Simulation summary

Calculations on La3LuS4 (space group Pm-3m) with PBEsol yield a polycrystalline longitudinal sound velocity of 4.858 km s⁻¹, a polycrystalline transverse sound velocity of 2.596 km s⁻¹ and a θ_D from the mean sound velocity of 302.8 K. Calculations on Nowotny–Juza lithium zinc nitride with PET-OMAD-S (machine-learned potential) yield a polycrystalline longitudinal sound velocity of 7.006 km s⁻¹, a polycrystalline transverse sound velocity of 4.286 km s⁻¹ and a θ_D from the mean sound velocity of 664.4 K. Calculations on magnesium silicide (Mg2Si) (space group Fm-3m) with PBEsol yield a polycrystalline longitudinal sound velocity of 7.671 km s⁻¹, a polycrystalline transverse sound velocity of 4.818 km s⁻¹ and a θ_D from the mean sound velocity of 571.8 K. In the lab, it shows a Debye temperature of 578 K (from elastic constants, from measured elastic constants). With PBEsol, we obtain for AlAs3Ga2 (space group I-4m2) a polycrystalline longitudinal sound velocity of 5.148 km s⁻¹, a polycrystalline transverse sound velocity of 2.967 km s⁻¹ and a θ_D from the mean sound velocity of 345.9 K.